Calculated properties

WSe2 (P63/mmc), in the WS2 lattice | rVV10 | harmonic mean of the directional hole effective masses: 0.828 mₑ | modulus of rigidity (Hill average): 68.45 GPa | VRH Young's modulus: 171.2 GPa | elastic stiffness coefficient c11: 265.2 GPa | elastic stiffness coefficient c12: 65.30 GPa [experiment: WSe2 (P63/mmc): Young's modulus = 258.6 GPa (monolayer); WSe2 (monolayer, P63/mmc): hole mass = 0.45 m_e (monolayer, temperature dependence of Shubnikov-de Haas oscillation amplitude)]
HfWO5 (I4mm) | AM05 (remark: doubtful) | harmonic mean of the directional hole effective masses: 1.522 mₑ
Li2Al2SiGe3O12 (P1), uniaxially strained by +1.6% along [100] | GGA-PBE (remark: doubtful) | harmonic mean of the directional hole effective masses: 2.801 mₑ
SnSiO4 (F-43m) | PBE+U (remark: doubtful) | harmonic mean of the directional hole effective masses: 2.542 mₑ